First-principles data

## Mg3Rh3Pb [R-3m, rhombohedral]
r²SCAN results
ρ_calc: 7.93 g/cm3
ΔE vs. competing phases: -12 meV atom⁻¹
total DOS at the Fermi energy: 0.15 per eV per atom

## BaSeO3 (barium selenite) [Pm-3m, cubic]
r2SCAN with spin-orbit coupling results
signed inversion gap at the r2SCAN level (positive if normal, negative if inverted): -2.21 eV

## CaNbO2N (calcium niobium oxynitride) [Pmc21, orthorhombic]
r²SCAN results
E_form: -2.5 eV per atom

## Ba2AgPS [P63/mmc], gap: HSE06, wavelength: 589, thickness: 500
r2SCAN with independent particles and HSE06's gap, where absorption reaches 1 per μm results
remark: by direct transitions alone, 0.35 eV above the indirect gap
photon energy at which the absorption coefficient reaches 1 μm⁻¹: 1.52 eV

## NbO2(ClO2) [P21/m, monoclinic]
r2SCAN+rVV10 results
calculated energy gap: 1.5 eV

## Ba2TiO4 (barium orthotitanate) [C2/m, monoclinic], temperature: 200
Boltzmann equation in r2SCAN results
BTE-calculated mean phonon thermal conductivity κ_ph at 200 K using the r²SCAN functional: 1.87 W/m·K

## BaCaP [Pnma]
r²SCAN results
ρ_calc: 3.87 g/cm3
cohesive energy: 3.49 eV per atom

## Ge2As2Te [Cc, monoclinic]
HSE results
calculated energy gap: 0.7 eV

## TiSb2 (titanium diantimonide) [I4/mcm, tetragonal]
PBEsol with the coupling to phonons results
linear specific heat coefficient: 1.40 mJ/(mol K²)

## SrCaInN [P4/nmm]
r2SCAN+rVV10, from the optical spectrum results
free-carrier plasma frequency ω_p: 3.42 eV

## CrSBr (chromium sulfur bromide) [Pmmn, orthorhombic]
r²SCAN results
E_form: -1.1 eV per atom

## K3NbSe4 [Pnma, orthorhombic]
HSE results
calculated minimum direct band gap: 2.66 eV

## SrNdBi6 [Fm-3m, cubic]
PET-OMat results
isochoric thermal pressure coefficient γ_V (ML potential, 300 K): 4.52 MPa/K

## osbornite (titanium mononitride)
r²SCAN results
lowest principal value of ρ_e-ph at 300 K from the r2SCAN functional: 16.48 μΩ cm
r2SCAN electrical resistivity anisotropy ratio (max/min): 1
resistivity due to phonon scattering at 77 K, calculated with Ziman's formula: 1.19 μΩ cm
phonon-limited temperature coefficient of resistivity α (r2SCAN, 300 K): 0.43 % per K
Drude relaxation time at 300 K (r2SCAN): 4.8 fs
plasma energy ħω_p (r2SCAN): 7.86 eV
lab value: plasma energy 7 eV

## BiI2Br [Pnma]
r2SCAN+D4, averaged at 300 K results
average hole effective mass: 1.78 m_0

## AcTe2 [P4/nmm, tetragonal]
DFT-LDA results
cell volume per atom: 32 A^3/atom

## Ag2O [Pbcn]
a learned potential, on a structure that the potential relaxed and DFT didn't results
V_MLIP (MLIP-relaxed geometry, not DFT-relaxed): 15.70 A^3/atom
E_f (MLIP energy and geometry, not DFT-relaxed): 0.001 eV per atom
machine-learned force field energy above the hull of competing phases (MLFF-optimised geometry, not optimised by DFT): 76 meV atom⁻¹
lab value: Ag2O (Pn-3m): volume 17.98 Å³/atom (diffraction), formation enthalpy -30.6 kJ/mol, or -0.106 eV/atom (298 K)

## GaGeS [R-3m, rhombohedral]
r²SCAN results
DOS effective mass m_d* for holes: 1.55 m_0
energy separation to the next band at the valence band maximum: 0.00 eV
smallest energy separation to the next band among states near the valence band maximum: 0.00 eV
mean in-plane effective mass of electrons m_e*: 0.17 m_0

## Ta3Ru2Pt [Pmma, orthorhombic]
r²SCAN results
E_form: -0.4 eV per atom

## BiTaO4 (bismuth tantalate) [C2/c, monoclinic]
r²SCAN results
E_form: -2.4 eV per atom

## NiCuAl3 [P3m1]
r²SCAN results
cell volume per atom: 14 A^3/atom

## RhTe2 [C2/m]
r2SCAN+rVV10 results
ρ_calc: 8.36 g/cm3
ΔE vs. competing phases: -44 meV atom⁻¹
cohesive energy: 4.09 eV per atom
total DOS at the Fermi energy: 0.19 per eV per atom
lab value: RhTe2 (pyrite, Pa-3): density 8.89 g/cm³ (polycrystal, X-ray density from lattice parameter)

## CuBeAlTe3 [I-42d, tetragonal]
r2SCAN, of the electrons alone, at long wavelengths results
refractive index n: 2.815
birefringence magnitude: 0.001

## NaPd2In [Fm-3m, cubic]
r²SCAN results
calculated energy gap: 0.0 eV